[MACE-MPA-0 (machine-learned potential)] Al3Ga5N7Sb (space group P3m1): elastic modulus C44 = 34.54 GPa, VRH Poisson's ratio = 0.296, v_L (polycrystal) = 5.721 km s⁻¹, polycrystalline shear wave velocity = 3.079 km s⁻¹, Debye temperature derived from elastic moduli = 436.0 K
[PET-OMAD-S (machine-learned potential)] Al2LaSi2 (space group P-3m1): elastic modulus C44 = 43.98 GPa, VRH Poisson's ratio = 0.362, v_L (polycrystal) = 5.168 km s⁻¹, polycrystalline shear wave velocity = 2.406 km s⁻¹, Debye temperature derived from elastic moduli = 292.4 K
[PBEsol] SnAgY2 (space group Fm-3m): elastic modulus C44 = 42.02 GPa, VRH Poisson's ratio = 0.338, v_L (polycrystal) = 3.980 km s⁻¹, polycrystalline shear wave velocity = 1.968 km s⁻¹, Debye temperature derived from elastic moduli = 227.3 K
[PBEsol] Hg3Se2Te (space group P3m1): elastic modulus C44 = 12.13 GPa, VRH Poisson's ratio = 0.367, v_L (polycrystal) = 2.878 km s⁻¹, polycrystalline shear wave velocity = 1.320 km s⁻¹, Debye temperature derived from elastic moduli = 141.2 K
[PBEsol] Ga3B2As4Sb (space group R3m): elastic modulus C44 = 48.29 GPa, VRH Poisson's ratio = 0.232, estimated Vickers hardness (empirical correlation) = 8.121 GPa, v_L (polycrystal) = 5.313 km s⁻¹, polycrystalline shear wave velocity = 3.138 km s⁻¹, Debye temperature derived from elastic moduli = 382.4 K
[MACE-MPA-0 (machine-learned potential)] InEr2La (space group P4/mmm): elastic modulus C44 = 38.16 GPa, VRH Poisson's ratio = 0.273, v_L (polycrystal) = 3.297 km s⁻¹, polycrystalline shear wave velocity = 1.844 km s⁻¹, Debye temperature derived from elastic moduli = 196.8 K
[MACE-MPA-0 (machine-learned potential)] ScKSeTe (space group R3m): elastic modulus C44 = 19.36 GPa, VRH Poisson's ratio = 0.245, v_L (polycrystal) = 3.917 km s⁻¹, polycrystalline shear wave velocity = 2.276 km s⁻¹, Debye temperature derived from elastic moduli = 242.4 K
[r2SCAN] indium nitride (InN): elastic modulus C44 = 50.84 GPa, VRH Poisson's ratio = 0.321, v_L (polycrystal) = 5.611 km s⁻¹, polycrystalline shear wave velocity = 2.882 km s⁻¹, Debye temperature derived from elastic moduli = 384.3 K [expt.: Debye temperature = 660 K (calorimetric, fit over narrow temperature range, heat capacity Debye fit); InN (P63mc): C44 = 55 GPa (film, grazing-incidence inelastic x-ray scattering)]
[PET-OMat-S (machine-learned potential)] AlAu2La (space group R-3m) (remark: doubtful: it relaxed to a cell whose proportions differ from the given one's by over 8%): elastic modulus C44 = 20.05 GPa, VRH Poisson's ratio = 0.373, v_L (polycrystal) = 3.320 km s⁻¹, polycrystalline shear wave velocity = 1.496 km s⁻¹, Debye temperature derived from elastic moduli = 177.1 K
[HSE06] LaAl2Ca (space group Fm-3m): elastic modulus C44 = 54.40 GPa, VRH Poisson's ratio = 0.214, v_L (polycrystal) = 4.955 km s⁻¹, polycrystalline shear wave velocity = 2.988 km s⁻¹, Debye temperature derived from elastic moduli = 330.0 K
[PET-OMat-S (machine-learned potential)] Mg4ZnSe5 (space group R3m): elastic modulus C44 = 13.91 GPa, VRH Poisson's ratio = 0.338, v_L (polycrystal) = 4.399 km s⁻¹, polycrystalline shear wave velocity = 2.177 km s⁻¹, Debye temperature derived from elastic moduli = 244.7 K
[EAM (force field)] CuPd3Fe2 (space group P4/mmm): elastic modulus C44 = 79.26 GPa, VRH Poisson's ratio = 0.365, v_L (polycrystal) = 4.792 km s⁻¹, polycrystalline shear wave velocity = 2.212 km s⁻¹, Debye temperature derived from elastic moduli = 312.5 K
[GFN1-xTB (tight binding)] In4NP2As (space group P-4m2): elastic modulus C44 = 23.31 GPa, VRH Poisson's ratio = 0.356, estimated Vickers hardness (empirical correlation) = 3.073 GPa, v_L (polycrystal) = 4.181 km s⁻¹, polycrystalline shear wave velocity = 1.974 km s⁻¹, Debye temperature derived from elastic moduli = 228.5 K
[PET-OMat-S (machine-learned potential)] ScZr4NbSi4 (space group P4/m): elastic modulus C44 = 100.1 GPa, VRH Poisson's ratio = 0.235, v_L (polycrystal) = 6.595 km s⁻¹, polycrystalline shear wave velocity = 3.881 km s⁻¹, Debye temperature derived from elastic moduli = 485.7 K
[SevenNet-0 (machine-learned potential)] ZrAg5O3 (space group P31m): elastic modulus C44 = 23.35 GPa, VRH Poisson's ratio = 0.391
[MACE-MPA-0 (machine-learned potential)] Ti2TaSiC4 (space group P3m1): elastic modulus C44 = 50.32 GPa, VRH Poisson's ratio = 0.339, v_L (polycrystal) = 6.523 km s⁻¹, polycrystalline shear wave velocity = 3.221 km s⁻¹, Debye temperature derived from elastic moduli = 460.9 K
[PBEsol] In4PAsSb2 (space group P3m1): elastic modulus C44 = 18.74 GPa, VRH Poisson's ratio = 0.307, estimated Vickers hardness (empirical correlation) = 3.305 GPa, v_L (polycrystal) = 3.786 km s⁻¹, polycrystalline shear wave velocity = 1.997 km s⁻¹, Debye temperature derived from elastic moduli = 212.6 K
[PET-OMAD-S (machine-learned potential)] Al2GaIn2As5 (space group I-4m2): elastic modulus C44 = 39.01 GPa, VRH Poisson's ratio = 0.290, estimated Vickers hardness (empirical correlation) = 4.470 GPa, v_L (polycrystal) = 4.537 km s⁻¹, polycrystalline shear wave velocity = 2.469 km s⁻¹, Debye temperature derived from elastic moduli = 280.9 K
[PET-OMAD-S (machine-learned potential)] Pd7Tl (space group I4/mmm): elastic modulus C44 = 68.28 GPa, VRH Poisson's ratio = 0.387, v_L (polycrystal) = 4.187 km s⁻¹, polycrystalline shear wave velocity = 1.800 km s⁻¹, Debye temperature derived from elastic moduli = 244.0 K
[SevenNet-0 (machine-learned potential)] AgRuSc2C (space group P4/mmm): elastic modulus C44 = 6.77 GPa, VRH Poisson's ratio = 0.411, v_L (polycrystal) = 5.049 km s⁻¹, polycrystalline shear wave velocity = 1.966 km s⁻¹, Debye temperature derived from elastic moduli = 261.2 K
[PET-OMat-S (machine-learned potential)] Co2BaSi2 (space group I4/mmm): elastic modulus C44 = 52.35 GPa, VRH Poisson's ratio = 0.233, v_L (polycrystal) = 5.075 km s⁻¹, polycrystalline shear wave velocity = 2.996 km s⁻¹, Debye temperature derived from elastic moduli = 370.2 K
[PET-OMAD-S (machine-learned potential)] LiCNS (space group R3m): elastic modulus C44 = 6.02 GPa, VRH Poisson's ratio = 0.301, v_L (polycrystal) = 4.421 km s⁻¹, polycrystalline shear wave velocity = 2.360 km s⁻¹, Debye temperature derived from elastic moduli = 288.0 K
[PET-OMAD-S (machine-learned potential)] Ga3AgAs2Te2 (space group P-4m2): elastic modulus C44 = 27.40 GPa, VRH Poisson's ratio = 0.314, v_L (polycrystal) = 3.836 km s⁻¹, polycrystalline shear wave velocity = 1.996 km s⁻¹, Debye temperature derived from elastic moduli = 223.9 K
[HSE06] AgMgP (space group P4/nmm): elastic modulus C44 = 41.63 GPa, VRH Poisson's ratio = 0.303, v_L (polycrystal) = 5.114 km s⁻¹, polycrystalline shear wave velocity = 2.718 km s⁻¹, Debye temperature derived from elastic moduli = 346.9 K